SevenNet-l3i5+D3(BJ) (machine-learned potential) predicts that a sheet of BiSbSe₂Te (space group R-3m) (1 layer) has a cleavage energy of 0.4 J/m2.
GGA-PBEsol predicts that the (010) surface of InSc₂N₃ (space group Immm) (6.8 Å film) has an ionization potential of 4.1 eV.
optB88-vdW predicts that neutral tin on the niobium site (Sn_Nb) in A15 niobium-three-tin (space group Pm-3n) (32-atom cell, Nb-rich) (remark: doubtful: it includes the strain energy of another functional's geometry) has a formation energy of 0.8 eV.
HSE gives the (110) surface of lithium alanate (LiAlH₄) (space group P-43m) (14.2 Å film) an ionization potential of 7.6 eV.
rev-vdW-DF2 predicts that 3R-molybdenum(IV) telluride has a formation energy of -0.2 eV/atom. In the lab, MoTe2 (P21/m) shows a formation enthalpy of -84 kJ/mol (powder, 298.15 K, quoted from O'Hare and Hope).
r²SCAN gives geikielite (magnesium titanium trioxide) a formation energy of -3.3 eV/atom. Experimentally, it has a formation enthalpy of -1572.8 kJ/mol (geikelite, 298.15 K).
vdW-DF-C09 predicts that a sheet of alpha-tin(II) oxide (1 layer) has an electron affinity of 2.3 eV. When SnO (P4/nmm) is measured, the electron affinity is 3.8 eV (printed film about 4 nm thick, UPS).
LDA predicts that the (100) surface of LiMnAs (space group P4/nmm) (5.7 Å film) (remark: not the ground state) has a magnetic moment of 0.8 μB/atom.
r²SCAN predicts that the (010) surface of WMo (space group Imma) (6.7 Å film) has a density of states within about 0.2 eV of the Fermi level of 0.846 states/eV per atom.
r²SCAN predicts that the (11-20) surface of wurtzite cadmium monosulfide (space group P6₃mc) (8.2 Å film) has an ionization potential of 6.4 eV. Experimentally, CdS (P63mc) has an ionisation energy of 7.21 eV.
GGA-PBE predicts that the (110) surface of B2 FeRh (space group Pm-3m) (12.8 Å film) has a magnetic moment of 2.1 μB/atom.
PET-OMAD-S (machine-learned potential) gives a substitutional arsenic impurity at the selenium site (As_Se) (next to 2 Ti and 1 Zr) in ZrTiSe₂Te₂ (space group Pm) (1 in 8) (remark: doubtful: it includes the strain energy of another functional's geometry) a substitution energy of 1.4 eV.
rSCAN gives the (11-20) surface of GaAlSb2 (space group R3m) (13.0 Å film) an electron affinity of 4.1 eV.
GGA-PBEsol gives the (110) surface of thortveitite-type YPS (5.4 Å film) a mean distance to the nearest neighbour of 1.736 Å, a distance between the film's outermost nuclei of 4.146 Å and a shortest distance between two atoms of 1.625 Å.
LDA predicts that 3C-carborundum (space group F-43m) has a computed smallest direct gap of 4.497 eV. In the lab, it shows a smallest direct gap of 6.0 eV (cubic, 300 K).
GGA-PBEsol gives the (111) surface of red copper oxide (Cu₂O) (space group Pn-3m) (9.8 Å film) an ionization potential of 4.9 eV. When it is measured, the ionisation energy is 5.54 eV (cuprite, simple cubic, (111) face, 300 K, photoemission with 6 eV laser light).
SevenNet-0 (machine-learned potential) predicts that LaSO (space group Cmce) has a volume of 20 Å³/atom. In the lab, it shows a volume of 19.43 Å³/atom (diffraction).
GGA-PBE predicts that TaNb₂VO₁₀ (space group P-4) has a computed widest gap near the Fermi level of 2.128 eV and a computed gap between filled and empty levels of 2.128 eV.
GGA-PBEsol gives PdNi (space group P-6m2) a longitudinal speed of sound in a polycrystal of 5.212 km/s, a transverse speed of sound in a polycrystal of 2.446 km/s and an elastic Debye temperature of 350.9 K.
GGA-PBE predicts that the (11-20) surface of InGaNSb (space group P3m1) (7.7 Å film) has a computed smallest direct gap of 0.381 eV.
PBE+D3(BJ) gives a sheet of Td-tungsten(IV) selenide (1 layer) a cleavage energy of 0.5 J/m2.
LAK gives B substituting for C (site 3 of 3) in ZrTa5C6 (space group P-3m1) (16.7% B) a density of states within about 0.4 eV of the Fermi level of 0.290 states/eV per atom.
PET-OMat-S (machine-learned potential) predicts that the (001) surface of SnSi (space group Pmma) (12.2 Å film, hydrogen-capped) has a surface energy relative to the bulk and H2 molecules of 0.787 J/m².
LDA gives a sheet of MnSnH3 (space group Cmcm) (1 layer) a formation energy of 0.0 eV/atom.
SevenNet-0 (machine-learned potential) gives CoNi₂PdGe₂Si₂ (space group Pm) a bulk modulus of 137 GPa.
HSE03 predicts that the (11-20) surface of RbAsF6 (space group R-3) (7.8 Å film) has a computed band gap of 7.2 eV.
SCAN predicts that HfRhSi (space group P-62m) (remark: doubtful: it includes the strain energy of another functional's geometry) has a formation energy of -1.1 eV/atom.
GGA-PBE gives a substitutional silicon impurity at the gallium site (Si_Ga) in GaAl₃As₄ (space group Pm) (1 in 4) a substitution energy of 1.4 eV.
GFN1-xTB (tight binding) gives In₂AsP (space group P3m1) an elastic constant C44 of 14.96 GPa, a Poisson's ratio (Hill average) of 0.354, a longitudinal speed of sound in a polycrystal of 4.115 km/s, a transverse speed of sound in a polycrystal of 1.954 km/s and an elastic Debye temperature of 217.5 K.
PET-OMat-S (machine-learned potential) predicts that HfTiCu₂Ge₂ (space group I4mm) has a lowest optical phonon at the zone centre (negative if imaginary) of 94.27 cm⁻¹.
GGA-PBE gives HfTiCO (space group R3m) a density of states within about 0.4 eV of the Fermi level of 0.358 states/eV per atom.
PBE+D3(BJ) predicts that silver orthothiophosphate (Ag₃PS₄) (space group Pmn2₁) has a computed band gap of 1.1 eV. As measured, Ag3PS4 (Pmn21) has a band gap of 2.43 eV (powder, diffuse reflectance).